Simulation summary

Co2P [Fm-3m], on the lattice of Ir2P / optB86b-vdW / ⟨v_F⟩: 3.332 10⁵ m/s / highest spin moment of any atom: 0.000 μ_B
Nb2SiC [P4/mmm] / r²SCAN / density of states within about 0.2 eV of the Fermi energy: 0.496 states/eV per atom / ⟨v_F⟩: 6.080 10⁵ m/s / modulus of rigidity (Hill average): 119.0 GPa / Hill-averaged Young's modulus: 299.1 GPa / C11: 362.9 GPa / C12: 173.4 GPa
chalcopyrite AgInS2 [I-42d] / HSE06@PBE / computed band-gap energy: 1.4 eV [observed: band gap = 1.87 eV (tetragonal chalcopyrite)]
Cd4ZnS3Se2 [R3m], +2.4% biaxial strain in the (0001) plane, other dimensions held / PBEsol / electron band mass: 0.08 m_e
w-AlN, +1.5% biaxial strain in the (0001) plane / PBEsol / volume: 11 Å3/atom [observed: unstrained AlN (P63mc): volume = 10.43 Å³/atom (diffraction)]
Nb5CN4 [R-3m] / PET-MAD-S 1.6 (machine-learned potential) / modulus of rigidity (Hill average): 89.18 GPa / Hill-averaged Young's modulus: 241.2 GPa / C11: 386.4 GPa / C12: 195.3 GPa / C13: 235.3 GPa / C33: 342.7 GPa
ordered In0.5Ga0.5S [P-6m2] / PBE+D3(BJ) / computed lowest direct bandgap: 1.032 eV
Ag2S [Cmcm], -1.5% biaxial strain in the (001) plane / LDA (remark: without LO-TO splitting) / ω_max(Γ): 298 cm^-1